We ran PBEsol on Ag$_4$Sn in Ccce and found that its mean atomic volume is 19.7 A^3/atom. We ran LDA on Be$_4$I$_5$Br$_3$ in P1 (remark: doubtful) and found that its CBM effective mass is 0.46 mₑ. When YScV$_2$Si$_4$S$_4$ in I4mm (under biaxial strain of +2.4% in the (001) plane, other dimensions fixed) is calculated with RPBE, the density of states N(E) averaged over approximately E$_F$ ± 0.4 eV is 0.479 states/eV per atom. When a sheet of GaSe is calculated with optB88-vdW, the minimum optical phonon frequency ω$_{min}$ at the Γ point (imaginary modes negative) is 44.50 cm-1. We ran PBE on NiCuAl in F$\bar{4}$3m (same cell size and shape as PtCuAl) (remark: without LO-TO splitting) and found that its ω$_{max}$(Γ) is 210 cm-1. We ran AM05 on Nb$_3$Mo$_3$C$_4$ in P4mm (external pressure of 2.5 GPa) and found that its density of states N(E) averaged over approximately E$_F$ ± 0.2 eV is 0.475 states/eV per atom. When Na$_2$ReMoO$_6$ in R$\bar{3}$ is calculated with MACE-MPA-0 (machine-learned potential), the minimum optical phonon frequency ω$_{min}$ at the Γ point (imaginary modes negative) is 48.31 cm-1. When Hf3NbO8 in P-4m2 (+2% biaxial strain in the (001) plane, other dimensions held) is calculated with r2SCAN (remark: doubtful: it includes the strain energy of another functional's geometry), the strain-induced change in total energy is 30.81 meV per atom. When CdPb$_3$O$_4$ in P4mm is calculated with MACE-MPA-0 (machine-learned potential) (remark: doubtful: it includes the strain energy of another functional's geometry), the formation enthalpy is -1.13 eV per atom. When WMoO$_6$ in P4mm is calculated with LDA (remark: doubtful: the gap is so narrow that the bands may be crossed or inverted), the theoretical E$_g$^dir is 0.120 eV. We ran SevenNet-0 (machine-learned potential) on Sr$_2$SnTiO$_6$ in Pmm2 and found that its formation enthalpy is -2.70 eV per atom. We ran PBE on NiAs-type BaO in P6$_3$/mmc (under biaxial strain of +1% in the (0001) plane, other dimensions fixed) and found that its minimum optical phonon frequency ω$_{min}$ at the Γ point (imaginary modes negative) is 71.01 cm-1, its relative permittivity ε$_r$ (electronic contribution, averaged over directions) is 4.468, its static refractive index n(0) averaged over directions is 2.114 and its birefringence (n$_e$ − n$_o$) is 0.051. In experiments on unstrained BaO (Fm-3m), the electronic permittivity is 3.83 and the refractive index is 1.98 (at 589 nm, made by fusion). We ran GFN1-xTB (tight binding) on Al3P2As in Cm and found that its Hill-averaged shear modulus G$_H$ is 35.31 GPa, its isotropic Young's modulus in the Voigt–Reuss–Hill (VRH) scheme is 90.58 GPa, its highest Γ-point phonon frequency of the simulation cell is 401.0 cm-1 and its configurational energy (Imm2 ordering taken as zero) is 2.819 meV per atom. We ran LDA on Li$_2$PtPdZn$_4$ in R$\bar{3}$m and found that its theoretical energy gap is 0.00 eV. We ran optB88-vdW on a sheet of IrO$_2$ and found that its density of states N(E) averaged over approximately E$_F$ ± 0.2 eV is 0.868 states/eV per atom and its average in-plane Young's modulus Y$_{2D}$ is 131.6 N/m. When Mg$_6$ZnO$_7$ in R$\bar{3}$m (under biaxial strain of -0.75% in the (10$\bar{1}$0) plane) is calculated with PBEsol, the mean atomic volume is 9.3 A^3/atom. We ran r2SCAN on BaSnZr$_2$O$_6$ in Pmm2 (under biaxial strain of +0.5% in the (001) plane) (remark: doubtful) and found that its hole effective mass m$_h$* harmonically averaged over directions is 2.057 mₑ. We ran PW91 on B19′ NiTi and found that its density of states N(E) averaged over approximately E$_F$ ± 0.2 eV is 0.645 states/eV per atom and its average Fermi velocity is 2.108 10⁵ m/s. When ZrCo$_6$Ge$_6$ in P6/mmm (under biaxial strain of +1.6% in the (11$\bar{2}$0) plane) is calculated with LDA, the mean atomic volume is 12.7 A^3/atom. In the lab, unstrained ZrCo6Ge6 (P6/mmm) shows a volume of 13.32 Å³/atom (diffraction). When Ti2ZrMoC4 in P2/m is calculated with r2SCAN, the density of states N(E) averaged over approximately E$_F$ ± 0.2 eV is 0.368 states/eV per atom. When InGa$_7$Te$_3$Se$_5$ in P3m1 is calculated with PBE+D3(BJ), the mean atomic volume is 27.2 A^3/atom. We ran PBEsol on wurtzite SiGe and found that its formation enthalpy is 0.04 eV per atom. We ran LDA on Ir$_2$Si in P6$_3$/mmc (external pressure of 10 GPa) and found that its density of states N(E) averaged over approximately E$_F$ ± 0.2 eV is 0.454 states/eV per atom. We ran LDA on MoNb$_2$CN$_2$ in P$\bar{6}$m2 and found that its mean atomic volume is 10.5 A^3/atom. We ran PET-OMat-S (machine-learned potential) on Pb$_4$ZnS$_4$Se in Cm and found that its formation enthalpy is -0.54 eV per atom. When Ge$_2$SnSiO$_8$ in P1 (under biaxial strain of -2.25% in the (001) plane) is calculated with PBE, the theoretical energy gap is 3.32 eV. When anti-K2NiF4-type Ba$_4$Sb$_2$O is calculated with SevenNet-l3i5 (machine-learned potential), the formation enthalpy is -1.53 eV per atom. When Mg in Fm$\bar{3}$m is calculated with optB88-vdW, the density of states N(E) averaged over approximately E$_F$ ± 0.2 eV is 0.486 states/eV per atom, the average Fermi velocity is 11.11 10⁵ m/s, the Hill-averaged shear modulus G$_H$ is 13.94 GPa, the isotropic Young's modulus in the Voigt–Reuss–Hill (VRH) scheme is 36.52 GPa, the c$_{11}$ is 44.13 GPa and the c$_{12}$ is 26.01 GPa. Measurements on Mg (P63/mmc) find a Young's modulus of 44.1 GPa (293 K, 99+% purity). Measurements on Mg (hcp, P63/mmc) find a shear modulus of 17.3 GPa (polycrystal). We ran PBE on WMoN$_2$ in P3m1 (under biaxial strain of -1% in the (10$\bar{1}$0) plane) and found that its density of states N(E) averaged over approximately E$_F$ ± 0.2 eV is 0.678 states/eV per atom, its average Fermi velocity is 3.438 10⁵ m/s, its strain-induced change in total energy is 3.520 meV per atom and its average in-plane normal stress (+ tensile, − compressive) is -4.151 GPa. We ran r2SCAN on CeRu2Si2 in I4/mmm and found that its mean atomic volume is 16.9 A^3/atom. Measurements on it find a volume of 17.15 Å³/atom (diffraction). When a sheet of InSe is calculated with LDA (remark: without LO-TO splitting), the ω$_{max}$(Γ) is 235 cm-1. We ran vdW-DF2 on Ga$_2$SbBi in P4mm (external pressure of 6 GPa) (remark: doubtful: it relaxed to a cell whose proportions differ from the given one's by over 8%; without LO-TO splitting) and found that its ω$_{max}$(Γ) is 160 cm-1.